Computed values

HSE06 gives InSi2VO8 (I-4m2) a calculated band gap of 2.5 eV.
LDA predicts that rhombohedral ordered SnSe$_{0.25}$Te$_{0.75}$ (R$\bar{3}$m) has a volume of 29 A^3/atom.
PBE predicts that indium phosphide (-1% biaxial strain in the (001) plane) has a CBM effective mass of 0.04 m₀. Experimentally, unstrained InP (F-43m) has an electron mass of 0.079 m_e.
r2SCAN predicts that WV3Si2Ge2 (Pm) has a mass per unit volume of 7.933 g/cc, a mean nearest-neighbor separation of 2.523 Å, a cell parameter a of 4.819 Å, a b lattice parameter of 3.058 Å, a lattice parameter c of 7.643 Å and a lattice angle β of the conventional cell of 90.20 deg.
PBE+D3(BJ) predicts that trigonal WMoS$_{3}$Se (P3m1) (-1.2% uniaxial strain along [0001]) has an energy difference ΔE with respect to the unstrained lattice of 0.677 meV per atom and an applied uniaxial stress (σ > 0 for tension) of -0.867 GPa.
PET-OMAD-S (machine-learned potential) gives orthorhombic Cd$_{2}$ZnS$_{2}$Se (Imm2) (-1.6% biaxial strain in the (010) plane) an energy difference ΔE with respect to the unstrained lattice of 3.733 meV per atom and an average in-plane stress (σ$_{xx}$ + σ$_{yy}$)/2 (tensile > 0) of -1.540 GPa.
r2SCAN predicts that Sn4GeSTe4 (R3m) has a calculated band gap of 0.3 eV.
LDA predicts that trigonal ScGaAl$_{2}$N$_{4}$ (P3m1) has a hole effective mass (harmonic mean over directions) of 0.682 m₀.
SevenNet-0 (machine-learned potential) predicts that orthorhombic ZrMo$_{3}$Fe$_{3}$Si$_{6}$ (Cmm2) (at 15 GPa) (remark: not the ground state) has a volume of 13 A^3/atom.
HSE06@PBE predicts that h-boron nitride (P6$_{3}$/mmc) (+0.75% biaxial strain in the (0001) plane) has a calculated band gap of 4.7 eV. As measured, unstrained BN (hexagonal, P63/mmc) has a band gap of 6.4 eV (approximate).
SevenNet-0 (machine-learned potential) predicts that trigonal ZnIn$_{6}$SnN$_{8}$ (P3m1) has a formation energy from the elements of 0.1 eV per atom.
MACE-MPA-0 (machine-learned potential) gives tetragonal ordered Ge$_{0.75}$Sn$_{0.25}$ (P$\bar{4}$m2) a compression modulus of 57 GPa.
PBE+D3(BJ) predicts that rhombohedral ordered GaTe$_{0.5}$Se$_{0.5}$ (R3m) has a mass per unit volume of 5.310 g/cc, a mean nearest-neighbor separation of 2.513 Å, a cell parameter a of 3.936 Å, a lattice parameter c of 48.39 Å and an average nearest-neighbor distance at the 4-coordinate Ga site of 2.548 Å.
r2SCAN gives hexagonal magnesium diboride (at 9 GPa) a ρλ figure of merit for basal-plane transport of 8.341 10⁻¹⁶ Ω m² and a c-axis resistivity–mean free path product of 9.942 10⁻¹⁶ Ω m².
Tersoff (force field) gives trigonal ordered Si$_{0.5}$Ge$_{0.5}$ (P3m1) (+2.4% biaxial strain in the (0001) plane) a volume of 22 A^3/atom.
LDA gives NiAs-type TiSe (P63/mmc) an average DOS within approximately ±0.2 eV of the Fermi level of 0.608 states/eV per atom and a mean Fermi velocity ⟨v$_{F}$⟩ of 2.598 10⁵ m/s.
PBEsol predicts that trigonal ordered CdS$_{0.75}$Te$_{0.25}$ (P3m1) has a G$_{H}$ of 15.25 GPa, an isotropic Young's modulus in the Voigt–Reuss–Hill (VRH) scheme of 41.84 GPa, a C$_{11}$ of 76.22 GPa, a C$_{12}$ of 46.78 GPa, a C$_{13}$ of 38.92 GPa and a C$_{33}$ of 86.78 GPa.
r2SCAN gives tetragonal MgSbBiS (P4/nmm) (at 3 GPa) an average DOS within approximately ±0.2 eV of the Fermi level of 0.131 states/eV per atom.
HSE06@PBE gives monoclinic ordered In$_{0.5}$Ga$_{0.5}$N (Cm) a calculated minimum direct energy gap of 1.293 eV. When In0.5Ga0.5N (alloy, wurtzite, P63mc) is measured, the band gap is 1.75 eV (film, 295 K, optical absorption).
PBE predicts that trigonal V$_{2}$HfCN$_{2}$ (P3m1) has a magnetic moment per atom of 0.1 Bohr magnetons per atom.
WC predicts that cristobalite-like boron phosphate (remark: doubtful) has a hole effective mass (harmonic mean over directions) of 3.689 m₀.
GFN1-xTB (tight binding) gives trigonal ordered Sn$_{0.125}$Si$_{0.375}$Ge$_{0.5}$ (P3m1) a volume of 24 A^3/atom.
PET-OMAD-S (machine-learned potential) predicts that In6Sb5N (P31m) (-1.2% biaxial strain in the (0001) plane) has a volume of 30 A^3/atom.
MACE-MPA-0 (machine-learned potential) gives rhombohedral ordered Cd$_{0.2}$Mg$_{0.8}$S (R3m) a G$_{H}$ of 17.84 GPa, an isotropic Young's modulus in the Voigt–Reuss–Hill (VRH) scheme of 48.23 GPa, a C$_{11}$ of 80.86 GPa, a C$_{12}$ of 46.63 GPa, a C$_{13}$ of 36.59 GPa and a C$_{33}$ of 86.37 GPa.